Calculated properties

With PBEsol, we obtain for zinc-blende BeTe a static dielectric constant of 8.6.

With PBEsol, we obtain for TiSiC₂ (space group P3m1, trigonal) (remark: doubtful) a static dielectric constant of 23.3.

Calculations on wurtzite AlP (space group P63mc) with PBEsol yield a static dielectric constant of 10.6. In experiments on AlP (F-43m), the static permittivity is 9.8 (compilation).

Calculations on CaCP2 (space group R-3m) with PBEsol (remark: doubtful) yield a static dielectric constant of 17.7.

With PBE, we obtain for BeZnS₂ (beryllium zinc sulfide) (space group P-4m2, tetragonal) a static dielectric constant of 8.5.

Calculations on ZnCdTe2 (space group P-4m2) with PBEsol (remark: doubtful) yield a static dielectric constant of 12.2.

With PBEsol, we obtain for zinc-blende BP (+3% biaxial (001) strain at constant perpendicular cell length) a static dielectric constant of 9.4. Experiment gives unstrained BP (cubic, F-43m) a static permittivity of 11 (298 K).

With PBEsol, we obtain for C (space group Fd-3m, cubic) ((001) plane strained biaxially by +2%) a static dielectric constant of 5.9. Measurements on C (diamond, Fd-3m) find a static permittivity of 5.5 (undoped).

Calculations on CdZn₂S₃ (cadmium zinc sulfide) (space group I-4m2, tetragonal) with PBEsol yield a static dielectric constant of 9.4.

With PBEsol, we obtain for KSnP (potassium tin phosphide) (space group P6₃mc, hexagonal) (remark: doubtful) a static dielectric constant of 12.1.

With PBEsol, we obtain for ScInN₂ (scandium indium nitride) (space group R3m, rhombohedral) a static dielectric constant of 12.6.

With PBEsol, we obtain for α-CsCl a static dielectric constant of 8.3. Measurements on it find a static permittivity of 7.2 (infrared reflectivity oscillator fit).

With PBEsol, we obtain for Cs₃RbH₄ (cesium rubidium hydride) (space group Pm-3m, cubic) a static dielectric constant of 11.2.

With PBEsol, we obtain for ScGaAl₂N₄ (scandium gallium aluminum nitride) (space group P4mm, tetragonal) (remark: doubtful) a static dielectric constant of 41.4.

Calculations on B1 KH with PBE yield a static dielectric constant of 8.3.

Calculations on zinc-blende CdTe (space group F-43m, cubic) (at 6 GPa) with PBEsol (remark: doubtful) yield a static dielectric constant of 10.6. In the lab, CdTe (F-43m) shows a static permittivity of 10.4 (single crystal, 293 K, polished on pitch, infrared reflectivity).

With PBEsol, we obtain for SrF2 (space group Fm-3m) (on the lattice of BaF2) a static dielectric constant of 16.9. Measurements on unstrained SrF2 (Fm-3m) find a static permittivity of 6.5 (300 K, 500 Hz to 100 GHz).

With PBEsol, we obtain for Cs2AgSbCl6 double perovskite (space group Fm-3m) a static dielectric constant of 13.1.

Calculations on half-Heusler NiTiGe (space group F-43m, cubic) with PBEsol yield a static dielectric constant of 27.8.

With PBEsol, we obtain for Li8Te3S (space group Pm-3m) a static dielectric constant of 8.5.

Calculations on Cd2ZnTe3 (space group I-4m2) with PBEsol (remark: doubtful) yield a static dielectric constant of 12.2.

With PBEsol, we obtain for CdMg₂S₃ (cadmium magnesium sulfide) (space group I-4m2, tetragonal) a static dielectric constant of 7.5.

With PBEsol, we obtain for Zn4TeSe3 (space group P-43m) (remark: doubtful) a static dielectric constant of 10.9.

Calculations on Pb₂MoWO₈ (lead molybdenum tungsten oxide) (space group I-4, tetragonal) with PBEsol yield a static dielectric constant of 23.9.